Simulation summary

When a neutral native H interstitial in Mg₂AsH in P4/mmm (pure-element reservoirs, 32-atom supercell) is calculated with r²SCAN (remark: doubtful: it includes the strain energy of another functional's geometry), the energy of formation is 1.59 eV.
When the (001) surface of NaBiSe2 in Fd-3m (9.1 Å film) is calculated with HSE06@PBE, the electron affinity χ is 3.37 eV.
When the Ga₂NP (112̄0) surface in P3m1 (t_film = 5.3 Å) is calculated with GGA-PBEsol (remark: doubtful: it includes the strain energy of another functional's geometry), the surface energy σ is 0.73 J/m².
When the (010) surface of NbW₂Mo intermetallic in Imm2 (t_film = 9.1 Å) is calculated with PET-OMAD-S (machine-learned potential), the surface energy σ is 3.07 J/m².
When a neutral Mo vacancy defect in TiMoN₂ (titanium molybdenum nitride) in P6̄m2 (pure-element reservoirs, 36-atom supercell) is calculated with vdW-DF-cx (remark: doubtful: it includes the strain energy of another functional's geometry), the energy of formation is 3.11 eV.
When the (001) surface of B-Ta2O5 in C2/c (13.4 Å film) is calculated with r²SCAN, the avg. NN distance r_NN is 1.878 Å, the film thickness measured between the outermost atomic centers is 14.59 Å and the minimum distance between any two atoms is 1.737 Å.
When a neutral P vacancy (site 3 of 3) in a sheet of GeP (36-atom cell, Ge-rich) is calculated with GGA-PBE (remark: doubtful), the energy of formation is 1.66 eV.
When Cs₂RbSn₃I₉ (cesium rubidium tin iodide) in P3̄m1 is calculated with r²SCAN, the mean atomic volume is 48.1 Å^3/atom.
We ran GGA-PBEsol on NiAl₂O₄ (nickel aluminum oxide) in Fddd and found that its highest spin magnetic moment among all atomic sites is 1.487 μB.
When a 2D sheet of bismuthinite (Bi₂S₃) in Pnma (2 layers thick) is calculated with r2SCAN+D3(BJ), the hole eff. mass (directional harmonic avg.) is 2.083 m0.
We ran GGA-PBE on the (110) surface of MnCo₂Au intermetallic in Pmm2 (t_film = 4.3 Å) and found that its net magnetic moment μ is 1.90 μ_B/atom.
When the (110) surface of WMoN₂ (tungsten molybdenum nitride) in I4mm (t_film = 8.0 Å) is calculated with GGA-PBE, the E_vac − E_F is 3.70 eV.
When AlGa₂InSb₃As in Cm is calculated with SevenNet-l3i5 (machine-learned potential), the mean atomic volume is 29.8 Å^3/atom.
When an In substitutional on Hg in CdHgTe₂ (cadmium mercury telluride) in R3m (1 of 7 replaced) is calculated with r²SCAN (remark: doubtful), the energy of substitution is -0.20 eV.
We ran GGA-PBEsol on the (112̄0) surface of BiP (bismuth phosphide) in R3m (t_film = 12.2 Å) and found that its ionisation energy is 4.49 eV.
When a Sb substitutional on Cu (3-fold site) in covellite CuS (16.7% Sb-doped) is calculated with r²SCAN (remark: doubtful: the cell's symmetry or starting geometry may have kept it from a lower structure), the lattice parameter a is 4.060 Å, the lattice parameter c is 16.21 Å, the average nearest-neighbor distance at the 3-coordinate dopant site is 2.344 Å and the ΔV/V (per-atom volumes) is 14.84 %.
When a sheet of WRe2S3Se3 is calculated with HSE (remark: doubtful), the ionisation energy is 5.06 eV.
We ran HSEsol on the AlInAsSb (112̄0) surface in R3m (t_film = 6.5 Å) and found that its ionisation energy is 5.37 eV.
When TiSiO₄ in Cmmm is calculated with GGA-PBE, the lowest q = 0 optical phonon frequency ν_opt (minus sign if imaginary) is 40.62 cm^-1.
We ran GGA-PBEsol on a neutral Si vacancy in β-Si3N4 in P63/m (28-atom cell, N-rich) and found that its energy of formation is 8.97 eV.
When the Al₂GaPAs₂ (112̄0) surface in P3m1 (t_film = 7.9 Å) is calculated with HSE06@PBE, the electron affinity χ is 3.96 eV.
We ran r²SCAN on In₄Br₃Cl in Cm and found that its hole eff. mass (directional harmonic avg.) is 0.373 m0 and its mixing enthalpy with respect to Cmcm InBr and Cmcm InCl is 3.423 meV per atom.
We ran GGA-PBEsol on the Al₂PAs (112̄0) surface in R3m (t_film = 5.9 Å) and found that its ionisation energy is 5.47 eV.
When the (11-20) surface of α-GeTe in R3m (12.5 Å film) is calculated with r²SCAN, the ionisation energy is 4.75 eV.
We ran r²SCAN on the β-V₂Mn₂O₇ (110) surface (t_film = 15.3 Å) and found that its highest spin magnetic moment among all atomic sites is 4.443 μB.
When HfTeO₅ in Pnma is calculated with GGA-PBE (remark: doubtful), the hole eff. mass (directional harmonic avg.) is 2.003 m0.
We ran GGA-PBEsol on thortveitite (Sc2Si2O7) in C2/m and found that its mean atomic volume is 11.5 Å^3/atom. Experimentally, it has a volume of 11.47 Å³/atom (diffraction).
When ZrGeSi₄N₈ in Pm is calculated with revPBE (remark: doubtful: it includes the strain energy of another functional's geometry), the E_form is -0.67 eV atom⁻¹.
When a sheet of Zr2Se3S in Cm (1 layer) is calculated with HSE, the calculated band-gap energy is 1.11 eV.
When the Ti (101̄0) surface in P6/mmm (t_film = 16.7 Å) is calculated with r²SCAN, the DOS within ~0.2 eV of E_F is 1.120 states/eV per atom.
When a Zr substitutional on Y (site 2 of 2) in Y₂TaNbO₈ (yttrium tantalum niobium oxide) in C2 (1 of 4 replaced) is calculated with PET-OMat-S (machine-learned potential), the energy of substitution is 1.50 eV.
When MnGaGe in P4/nmm is calculated with GGA-PBE, the DOS within ~0.2 eV of E_F is 0.594 states/eV per atom and the highest spin magnetic moment among all atomic sites is 1.907 μB. Experiment gives it an ordered moment of 1.66 μB (Cu2Sb type, for Mn, M(I) site).